Calculated properties

## Lu2CuTiO6 [Pmc2_1]
r²SCAN+U results
largest atom-resolved magnetic moment: 0.64 Bohr magnetons
magnetization: 0.00 T
energy of the lowest non-ferromagnetic order relative to the ferromagnetic state: -6.2 meV per magnetic atom

## BaFe4O7 [Pmmn]
r²SCAN+U results
largest atom-resolved magnetic moment: 3.75 Bohr magnetons
magnetization: 0.00 T
energy of the lowest non-ferromagnetic order relative to the ferromagnetic state: -226.8 meV per magnetic atom

## VW4C4N [P3m1]
r2SCAN results
largest atom-resolved magnetic moment: 0.13 Bohr magnetons
magnetization: 0.01 T
magnitude of the spin polarisation P at the Fermi energy: 18 %
energy of the lowest non-ferromagnetic order relative to the ferromagnetic state: 3 meV per magnetic atom

## Mg4VO5 [I4/mmm]
r2SCAN results
largest atom-resolved magnetic moment: 2.12 Bohr magnetons
magnetization: 0.00 T
energy of the lowest non-ferromagnetic order relative to the ferromagnetic state: -262 meV per magnetic atom

## BaCuO2 [Pnma]
r2SCAN results
largest atom-resolved magnetic moment: 0.56 Bohr magnetons
magnetization: 0.00 T
energy of the lowest non-ferromagnetic order relative to the ferromagnetic state: -3.8 meV per magnetic atom

## CeGd2Au2 [Pbam]
r2SCAN results
largest atom-resolved magnetic moment: 7.21 Bohr magnetons
magnetization: 0.00 T
magnitude of the spin polarisation P at the Fermi energy: 0.0 %
energy of the lowest non-ferromagnetic order relative to the ferromagnetic state: -5 meV per magnetic atom

## Co(OH)2 [Fdd2]
r2SCAN results
largest atom-resolved magnetic moment: 2.41 Bohr magnetons
magnetization: 0.00 T
energy of the lowest non-ferromagnetic order relative to the ferromagnetic state: -53 meV per magnetic atom

## KV2O4 [Pmmn]
r2SCAN results
remark: the magnetic order is undecided
largest atom-resolved magnetic moment: 1.21 Bohr magnetons
magnetization: 0.37 T
magnitude of the spin polarisation P at the Fermi energy: 100 %
energy of the lowest non-ferromagnetic order relative to the ferromagnetic state: 0.0 meV per magnetic atom

## FeB3O6 [P6_3/m]
r²SCAN+U results
largest atom-resolved magnetic moment: 4.05 Bohr magnetons
magnetization: 0.00 T
energy of the lowest non-ferromagnetic order relative to the ferromagnetic state: -0.5 meV per magnetic atom

## CaCu(CO3)2 [P2_1/c]
r2SCAN results
remark: the magnetic order is undecided
largest atom-resolved magnetic moment: 0.70 Bohr magnetons
magnetization: 0.11 T
energy of the lowest non-ferromagnetic order relative to the ferromagnetic state: 0.0 meV per magnetic atom

## CaVO3 [Imma]
r2SCAN results
largest atom-resolved magnetic moment: 0.81 Bohr magnetons
magnetization: 0.22 T
magnitude of the spin polarisation P at the Fermi energy: 100 %
energy of the lowest non-ferromagnetic order relative to the ferromagnetic state: 15 meV per magnetic atom

## Mn2Fe2Ge [I4/mmm]
r2SCAN results
largest atom-resolved magnetic moment: 3.42 Bohr magnetons
magnetization: 0.00 T
magnitude of the spin polarisation P at the Fermi energy: 0.0 %
energy of the lowest non-ferromagnetic order relative to the ferromagnetic state: -142 meV per magnetic atom

## Ba2Fe2O5 [I4/mmm]
r²SCAN+U results
largest atom-resolved magnetic moment: 3.66 Bohr magnetons
magnetization: 0.00 T
energy of the lowest non-ferromagnetic order relative to the ferromagnetic state: -288 meV per magnetic atom
measured: BaFeO2.5 (monoclinic vacancy-ordered perovskite, P21/c): ordered moment = 3.8 μB (for Fe, 300 K, neutron powder diffraction)

## FePdF6 [C2/c]
r²SCAN+U results
largest atom-resolved magnetic moment: 4.01 Bohr magnetons
magnetization: 0.00 T
energy of the lowest non-ferromagnetic order relative to the ferromagnetic state: -18 meV per magnetic atom

## KCu2O4 [C2/m]
r²SCAN+rVV10 results
largest atom-resolved magnetic moment: 0.17 Bohr magnetons
magnetization: 0.11 T
magnitude of the spin polarisation P at the Fermi energy: 100 %
energy of the lowest non-ferromagnetic order relative to the ferromagnetic state: 30 meV per magnetic atom

## Cr5F14 [P4/m]
PBE results
largest atom-resolved magnetic moment: 2.86 Bohr magnetons
magnetization: 0.00 T
energy of the lowest non-ferromagnetic order relative to the ferromagnetic state: -111 meV per magnetic atom

## Fe4Pt [R-3m]
PBE results
largest atom-resolved magnetic moment: 2.76 Bohr magnetons
magnetization: 2.07 T
magnitude of the spin polarisation P at the Fermi energy: 55 %
energy of the lowest non-ferromagnetic order relative to the ferromagnetic state: 67 meV per magnetic atom

## Y3Ge [Cmcm]
r2SCAN results
largest atom-resolved magnetic moment: 0.25 Bohr magnetons
magnetization: 0.00 T
magnitude of the spin polarisation P at the Fermi energy: 0.0 %
energy of the lowest non-ferromagnetic order relative to the ferromagnetic state: -27 meV per magnetic atom

## LiCuMnS2 [P2/m]
r2SCAN results
largest atom-resolved magnetic moment: 3.93 Bohr magnetons
magnetization: 0.00 T
energy of the lowest non-ferromagnetic order relative to the ferromagnetic state: -230 meV per magnetic atom

## Tl2CuNiF6 [P4/mbm]
r²SCAN+rVV10 results
largest atom-resolved magnetic moment: 1.68 Bohr magnetons
magnetization: 0.00 T
energy of the lowest non-ferromagnetic order relative to the ferromagnetic state: -64 meV per magnetic atom

## CsBaCoFeO4 [C2/m]
r2SCAN results
largest atom-resolved magnetic moment: 3.46 Bohr magnetons
magnetization: 0.00 T
energy of the lowest non-ferromagnetic order relative to the ferromagnetic state: -157.3 meV per magnetic atom

## Mn4F11 [P1]
r²SCAN+U results
largest atom-resolved magnetic moment: 4.00 Bohr magnetons
magnetization: 0.92 T
energy of the lowest non-ferromagnetic order relative to the ferromagnetic state: 6.6 meV per magnetic atom

## La2Co15Al2 [R-3m]
r2SCAN results
largest atom-resolved magnetic moment: 1.83 Bohr magnetons
magnetization: 1.06 T
magnitude of the spin polarisation P at the Fermi energy: 47 %
energy of the lowest non-ferromagnetic order relative to the ferromagnetic state: 162 meV per magnetic atom

## NaTc2Te2I [Imm2]
r²SCAN+rVV10 results
largest atom-resolved magnetic moment: 3.06 Bohr magnetons
magnetization: 0.00 T
energy of the lowest non-ferromagnetic order relative to the ferromagnetic state: -431 meV per magnetic atom

## GaMoO3 [R-3]
HSE06 results
largest atom-resolved magnetic moment: 1.45 Bohr magnetons
magnetization: 0.00 T

## Zr2TiTl [P4/mmm]
r2SCAN results
largest atom-resolved magnetic moment: 1.62 Bohr magnetons
magnetization: 0.00 T
magnitude of the spin polarisation P at the Fermi energy: 0.0 %
energy of the lowest non-ferromagnetic order relative to the ferromagnetic state: -93 meV per magnetic atom

## BiMoF6 [Fm-3m]
r2SCAN results
largest atom-resolved magnetic moment: 1.73 Bohr magnetons
magnetization: 0.22 T
energy of the lowest non-ferromagnetic order relative to the ferromagnetic state: 0.0 meV per magnetic atom

## Be2MoN3 [P6_3/mmc]
r2SCAN results
remark: the magnetic order is undecided
largest atom-resolved magnetic moment: 0.26 Bohr magnetons
magnetization: 0.13 T
magnitude of the spin polarisation P at the Fermi energy: 68 %
energy of the lowest non-ferromagnetic order relative to the ferromagnetic state: 2 meV per magnetic atom

## Mn3Al8O18 [R-3]
r²SCAN+U results
remark: the magnetic order is undecided
largest atom-resolved magnetic moment: 2.54 Bohr magnetons
magnetization: 0.14 T
energy of the lowest non-ferromagnetic order relative to the ferromagnetic state: -17 meV per magnetic atom

## Ni2WSi [P3m1]
r2SCAN results
largest atom-resolved magnetic moment: 0.38 Bohr magnetons
magnetization: 0.13 T
magnitude of the spin polarisation P at the Fermi energy: 20 %
energy of the lowest non-ferromagnetic order relative to the ferromagnetic state: 1 meV per magnetic atom

## T-La2CuO4 [I4/mmm]
r2SCAN results
largest atom-resolved magnetic moment: 0.50 Bohr magnetons
magnetization: 0.00 T
energy of the lowest non-ferromagnetic order relative to the ferromagnetic state: -93.1 meV per magnetic atom
measured: La2CuO4 (Cmce): ordered moment = 0.5 μB (for Cu, approximate value)

## RbVWBr6 [P3m1]
r²SCAN+U+rVV10 results
largest atom-resolved magnetic moment: 2.51 Bohr magnetons
magnetization: 0.00 T
energy of the lowest non-ferromagnetic order relative to the ferromagnetic state: -144 meV per magnetic atom